Ti3NbN4 (P4/mmm) / DFT (PBE) / density of states within about 0.2 eV of the Fermi energy 0.432 states/eV per atom
VRu (Pm-3m), on the lattice of VFe / DFT (PBEsol) / density of states within about 0.2 eV of the Fermi energy 1.226 states/eV per atom / mean magnitude of the group velocity on the Fermi surface 3.928 10⁵ m/s / arithmetic mean of the Voigt and Reuss shear moduli 141.4 GPa / isotropic Young's modulus in the Voigt–Reuss–Hill (VRH) scheme 386.9 GPa / elastic stiffness c11 623.4 GPa / elastic stiffness c12 418.8 GPa
V6GaPb (Pm-3) / WC / density of states within about 0.2 eV of the Fermi energy 1.828 states/eV per atom / largest local magnetic moment (spin contribution) 0.000 μ_B
Si5C3 (Pm) / DFT (PBEsol) / density of states within about 0.2 eV of the Fermi energy 0.239 states/eV per atom
CuYKO3 (Imm2), at the lattice parameters of KScCuO3 / r2SCAN meta-GGA / density of states within about 0.2 eV of the Fermi energy 0.134 states/eV per atom
orthorhombic NiGe (Pnma), -1.2% biaxial strain in the (001) plane / DFT (PBE) / density of states within about 0.2 eV of the Fermi energy 0.357 states/eV per atom / strain energy 2.526 meV per atom / half-trace of the in-plane stress tensor (compression negative) -2.372 GPa
hcp lead (P63/mmc) / DFT (PBE) / density of states within about 0.2 eV of the Fermi energy 0.579 states/eV per atom / Drude plasma energy ħω_p averaged over directions 8.378 eV / ω_p (basal plane) 8.234 eV / c-axis Drude plasma frequency 8.659 eV / ⟨ρλ⟩ (orientational average) 8.828 10⁻¹⁶ Ω m² / basal-plane ρλ 9.172 10⁻¹⁶ Ω m² [experiment: Pb (Fm-3m): plasma energy 7.36 eV (from a Drude fit to permittivity)]
zinc tin nitride (P-6m2) / PBE+D3(BJ) (remark: doubtful) / density of states within about 0.2 eV of the Fermi energy 0.263 states/eV per atom
rocksalt hafnium carbide (Fm-3m), biaxially strained by +0.5% in the (110) plane / DFT (PBEsol) / density of states within about 0.2 eV of the Fermi energy 0.144 states/eV per atom / strain energy 1.021 meV per atom / half-trace of the in-plane stress tensor (compression negative) 2.732 GPa
niobium phosphide (Fm-3m) / PW91 / density of states within about 0.2 eV of the Fermi energy 0.708 states/eV per atom
CdSiAsCl (P3m1) / DFT-LDA (remark: doubtful) / density of states within about 0.2 eV of the Fermi energy 0.227 states/eV per atom
AuCuSnBi (P3m1), +2% biaxial strain in the (11-20) plane / r2SCAN meta-GGA / density of states within about 0.2 eV of the Fermi energy 0.414 states/eV per atom / mean magnitude of the group velocity on the Fermi surface 8.424 10⁵ m/s / strain energy 5.088 meV per atom / half-trace of the in-plane stress tensor (compression negative) 1.756 GPa